First-principles data

[DFT-PBE] fluorite HfH2: lowest optical phonon at the zone centre (negative if imaginary) = 1067 cm⁻¹
[WC] Co2 Nb1 Ni1 (P4/mmm): calculated band gap = 0.00 eV
[DFT-PBEsol] Hf1 O3 Sn1 (I4/m): volume = 16.0 Å³ per atom
[MACE-MPA-0 (machine-learned potential)] tetragonal perovskite SrRuO3 (I4/mcm), biaxially strained by +2% in the (001) plane: energy relative to the unstrained cell = 5.172 meV/atom, mean in-plane stress, positive in tension = 3.257 GPa
[DFT (LDA)] Fe1 Li1 Nb1 O4 (Imma), uniaxial strain ε = +2.4% along [100]: spin polarisation near the Fermi level = -77.98 %, largest spin moment on one atom = 3.357 μB, energy relative to the unstrained cell = 1.835 meV/atom, uniaxial stress, positive in tension = 2.384 GPa
[HSE06@PBE] LaYO3 (P3m1), +2.4% biaxial strain in the (0001) plane, other dimensions held: calculated band gap = 5.69 eV
[PBE+U] Cu1 Fe4 Mn7 O16 (C222): energy of formation = -1.84 eV per atom
[DFT (LDA)] rutile (TiO2), biaxially strained by +1.5% in the (100) plane: volume = 10.2 Å³ per atom [expt.: unstrained TiO2 (P42/mnm): volume 10.39 Å³/atom (diffraction)]
[DFT-r2SCAN] In1 Lu1 O3 (R-3c): mean electron mass = 0.31 electron masses
[MACE-MPA-0 (machine-learned potential)] C1 O4 Si1 (C2221), uniaxial strain ε = -2.4% along [001]: volume = 10.4 Å³ per atom
[SevenNet-l3i5 (machine-learned potential)] MnAs2FeO6 (R3m) (remark: without LO-TO splitting): top optical phonon = 717 cm⁻¹
[DFT (LDA)] Ag7 Li1 (Fm-3m), using the LiPt7 cell parameters: bulk modulus = 199 GPa
[DFT-r2SCAN] ordered Hf1.5Ti1.5C2 (P3m1), 12 GPa: change in volume = -6.848 %
[MACE-MPA-0 (machine-learned potential)] ZrWSn2S8 (C2/m): energy of formation = -0.68 eV per atom
[r2SCAN+D3(BJ)] ordered NbW0.5Mo0.5S4 (P3m1), biaxially strained by +2% in the (0001) plane: lattice constant a = 3.314 Å, lattice constant c = 24.32 Å, density = 5.185 g/cm³, mean distance to the nearest neighbour = 2.451 Å, shortest distance from Mo to its first shell of neighbours = 2.436 Å, longest distance from Mo to its first shell of neighbours = 2.438 Å
[rSCAN] zinc-blende CuBr: volume = 22.8 Å³ per atom [expt.: volume 23.09 Å³/atom (diffraction)]
[DFT-PBEsol] ordered Sc0.25Ga0.25In0.5N (P-42m): density = 5.910 g/cm³, mean distance to the nearest neighbour = 2.034 Å, lattice constant a = 4.858 Å, lattice constant c = 4.766 Å, mean distance from the In site to its 4 nearest neighbours = 2.154 Å
[MACE-MPA-0 (machine-learned potential)] ordered LuGa0.5Al0.5O3 (R3): elastic constant C44 = 74.68 GPa
[DFT-PBEsol] half-Heusler TaFeSb (F-43m), +0.5% biaxial strain in the (001) plane: volume = 17.1 Å³ per atom
[DFT-PBE] ordered Sc0.75Al0.25N (Pm): volume = 12.8 Å³ per atom
[PET-OMAD-S (machine-learned potential)] Nb1 Ru2 Ti1 (Pmma), biaxially strained by +2% in the (001) plane: energy relative to the unstrained cell = 9.990 meV/atom, mean in-plane stress, positive in tension = 5.254 GPa
[GW (G0W0 from PBE)] Ga1 Se2 Tl1 (I4/mcm): calculated band gap = 1.16 eV [expt.: Ga1 Se2 Tl1 (monoclinic, C2/c): band gap 1.95 eV (indirect)]
[DFT-PBEsol] MoAlGe (P3212): density of states within about 0.2 eV of the Fermi level = 0.577 states/eV per atom
[DFT-PBEsol] ordered Mg0.5Hg0.25Zn0.25Se (P4mm): energy of formation = -0.72 eV per atom